{"compound": "Mg-doped wurtzite ZnO with Mg on 66.7% of cation sites", "system": "fully relaxed, single Mg₃₂Zn₁₆O₄₈ SQS", "method": "HSE06", "remark": "not checked against measurements", "lattice parameter a [Å]": 3.266, "c-axis lattice parameter [Å]": 5.129}
{"compound": "Ga₅NiLu₃", "space_group": "No. 189", "method": "r2SCAN", "lattice parameter a [Å]": 6.723, "c-axis lattice parameter [Å]": 4.124}
{"compound": "wurtzite Ga0.75Sc0.25N with Gd on 4.17% of the cation sites", "system": "stress-free, one quasi-random Ga34Sc12Gd2N48 cell", "method": "HSE06", "remark": "not checked against measurements", "lattice parameter a [Å]": 3.303, "c-axis lattice parameter [Å]": 5.217}
{"compound": "B19 IrW", "space_group": "No. 51", "system": "cell setting with b < a < c", "method": "RPBE", "lattice parameter a [Å]": 4.500, "unit-cell parameter b [Å]": 2.795, "c-axis lattice parameter [Å]": 4.875, "experimental value": "a = 4.452, b = 2.76, c = 4.811 Å (diffraction, on the paper's own axes)"}
{"compound": "ZrO₂ in the polar orthorhombic Pca2_1 structure with Y replacing 6.25% and Gd replacing 6.25% of the cations, charge-balanced by vacancies on 3.12% of the O sites", "system": "fully relaxed, single Zr₂₈Y₂Gd₂O₆₂ SQS", "method": "LDA", "remark": "not checked against measurements; a more distorted form of the stress-free polar phase is lower", "lattice parameter a [Å]": 5.222, "b-axis lattice parameter [Å]": 5.060, "c-axis lattice parameter [Å]": 5.109}
{"compound": "wurtzite GaN with Mg on 16.7% of the cation sites and Si on 16.7% of the cation sites", "system": "stress-free, one quasi-random Ga32Mg8Si8N48 cell", "method": "r2SCAN", "remark": "not checked against measurements", "lattice parameter a [Å]": 3.171, "c-axis lattice parameter [Å]": 5.135}
{"compound": "LaCu2", "space_group": "P6/mmm", "method": "r2SCAN", "lattice parameter a [Å]": 4.299, "c-axis lattice parameter [Å]": 3.869, "experimental value": "a = 4.345, c = 3.819 Å (diffraction)"}
{"compound": "ZB AlN containing 16.7% lithium and 16.7% vanadium (cation basis)", "system": "fully relaxed, single Al₃₂Li₈V₈N₄₈ SQS", "method": "r2SCAN", "remark": "not checked against measurements; an electronic state is unsure", "lattice parameter a [Å]": 4.409}
{"compound": "polar orthorhombic (Pca21) HfO2 with Ti on 12.5% of the cation sites", "system": "(111) film at +2% biaxial strain, one quasi-random Hf28Ti4O64 cell", "method": "LDA", "remark": "not checked against measurements", "lattice parameter a [Å]": 5.220, "b-axis lattice parameter [Å]": 4.968, "c-axis lattice parameter [Å]": 5.000}
{"compound": "layered hexagonal GaN alloyed with Gd (16.7% of the cation sublattice), flat layers imposed", "system": "epitaxially strained to the (0001) plane of the wurtzite phase at -3% biaxial strain, single Ga₄₀Gd₈N₄₈ SQS", "method": "LDA", "remark": "not checked against measurements", "lattice parameter a [Å]": 3.164, "c-axis lattice parameter [Å]": 5.883}
{"compound": "L21 CuNi₂Sb", "method": "r2SCAN", "remark": "the lattice has imaginary phonons at 295 K in one or more functionals", "lattice parameter a [Å]": 5.924}
{"compound": "polar Pca2₁ phase of HfO₂ with 6.25 cat.% Al and compensating vacancies on 1.56% of O sites", "system": "(111) epitaxial film, +1% biaxial strain, alloy modeled by one Hf₃₀Al₂O₆₃ SQS", "method": "r²SCAN+rVV10", "remark": "not checked against measurements", "lattice parameter a [Å]": 5.252, "b-axis lattice parameter [Å]": 5.010, "c-axis lattice parameter [Å]": 5.040}
{"compound": "(11-20) 180° domain wall in wurtzite Al₀.₉₁₇Sc₀.₀₈₃N", "system": "inversion domain boundary of armchair type, one random atomic arrangement on 240 sites, no configurational averaging", "method": "r²SCAN+rVV10", "a (single domain) [Å]": 3.140, "single-domain lattice constant c [Å]": 4.995}
{"compound": "polar orthorhombic (Pca21) ZrO2 with Be on 3.12% of the cation sites and compensating vacancies on 1.56% of the O sites", "system": "(111) film at -2% biaxial strain, one quasi-random Zr31BeO63 cell", "method": "PBEsol", "remark": "not checked against measurements", "lattice parameter a [Å]": 5.214, "b-axis lattice parameter [Å]": 5.030, "c-axis lattice parameter [Å]": 5.019}
{"compound": "wurtzite AlN with In on 33.3% of the cation sites", "system": "(0001) film at +3% biaxial strain, one quasi-random Al32In16N48 cell", "method": "LDA", "remark": "not checked against measurements", "lattice parameter a [Å]": 3.316, "c-axis lattice parameter [Å]": 5.089}
{"compound": "layered hexagonal Al₀.₇₅Sc₀.₂₅N alloyed with La (8.33% of the cation sublattice), flat layers imposed", "system": "epitaxially strained to the (0001) plane of the wurtzite phase at -1% biaxial strain, single Al₃₂Sc₁₂La₄N₄₈ SQS", "method": "PBEsol", "remark": "not checked against measurements", "lattice parameter a [Å]": 3.264, "c-axis lattice parameter [Å]": 4.655}